Calculated properties

Calculations on PdNiSn4 in P4/mmm with PBEsol yield a computed band gap of 0.00 eV. With WC, we obtain for Sc4RhNi2Zn in R-3m a computed band gap of 0.00 eV. With r2SCAN, we obtain for ordered GeS0.4Se0.4Te0.2 in C2/m a computed band gap of 0.19 eV. With r2SCAN, we obtain for HfGe2SiO8 in Cmmm a computed band gap of 3.05 eV. Calculations on Sc5AsS4 in Immm with PBEsol yield a computed band gap of 0.00 eV. Calculations on CdHgSeTe in Pmm2 (+3% biaxial strain in the (010) plane) with r2SCAN yield a computed band gap of 0.00 eV. Calculations on Fe7Cr6 in R-3m with rMS-RPBEl (remark: doubtful) yield a computed band gap of 0.00 eV. With vdW-DF-cx, we obtain for AlBrI2 in P-1 (at 8 GPa) a computed band gap of 0.67 eV. Calculations on Ag3GeF7 in R3m (+3% uniaxial strain along [11-20]) with RS-DDH yield a computed band gap of 3.51 eV. Measurements on LiAlSe2 (Pna21) find a band gap of 3.6 eV (powder, optical band gap). With HSE06, we obtain for LiAlSe2 in R3m a computed band gap of 1.73 eV. With r2SCAN, we obtain for Au2In3Sn2 in I4mm a computed band gap of 0.00 eV. With HSE06, we obtain for ordered Zr0.5Ti2.5C2 in P3m1 a computed band gap of 0.00 eV. With r²SCAN+D3(BJ), we obtain for C10H18Br2N4S2Sn in P-1 (+1.2% uniaxial strain along [010]) (remark: doubtful: the cells may differ in a second way, such as a distortion that only some of them made, so their differences needn't come from the stated change) a computed band gap of 3.82 eV. Calculations on Ba3Zn2Pb2Ge2 in Cm with PBEsol yield a computed band gap of 0.00 eV. Calculations on C18H10F3NO6S4 in P-1 (at 1 GPa) with M06-HF yield a computed band gap of 6.72 eV. With HSE06, we obtain for MgV2S4 in Pnnm a computed band gap of 0.98 eV. With TPSS, we obtain for Y3ScIn4 in Im-3m a computed band gap of 0.00 eV. With r2SCAN, we obtain for Ga6Se3S2 in R-3m a computed band gap of 0.00 eV. With HSE06, we obtain for K2Na2PoS in P4/nmm a computed band gap of 2.10 eV. Calculations on Zn2SnPbW2O12 in P-3 with evGW0@r²SCAN yield a computed band gap of 2.61 eV. Calculations on TaWCo6 in Pmm2 (+1% biaxial strain in the (001) plane) with PBEsol+DMFT yield a computed band gap of 0.00 eV. With PBEsol, we obtain for Fe3Al2Si in P-3m1 (+2% biaxial strain in the (0001) plane, other dimensions held) a computed band gap of 0.00 eV. Calculations on WPt4S7Se3 in P3m1 with HSE06 yield a computed band gap of 0.00 eV. Experimentally, WP (Pnma) has a band gap of 0 eV (a metal, no gap). With LDA, we obtain for WP in I41md a computed band gap of 0.00 eV. Calculations on Cs3VTe4 in I-43m with r2SCAN yield a computed band gap of 1.12 eV. Calculations on Ca2Pt2In in C2/c (+0.5% biaxial strain in the (100) plane) with r²SCAN+SOC yield a computed band gap of 0.00 eV. With SOGGA, we obtain for MnCr2Co5 in Cmmm a computed band gap of 0.00 eV. Calculations on Ge2S2SeTe in Pm (+1% biaxial strain in the (100) plane) with HSE06+D3(BJ) yield a computed band gap of 0.00 eV. With HSE06+D3(BJ), we obtain for MnFeSe2 in P-4m2 (+3% uniaxial strain along [001], other dimensions held) a computed band gap of 0.00 eV. With WC, we obtain for PbSiN2 in I-42d a computed band gap of 0.34 eV. When unstrained Y2C3 (Pu2C3 type, I-43d) is measured, the band gap is 0 eV (a metal, no gap). With r2SCAN, we obtain for Pu2C3-type Y2C3 (+2.4% uniaxial strain along [001]) a computed band gap of 0.00 eV. With B3PW91, we obtain for C12H12N2Te2 in P-1 (at 3 GPa) a computed band gap of 2.37 eV.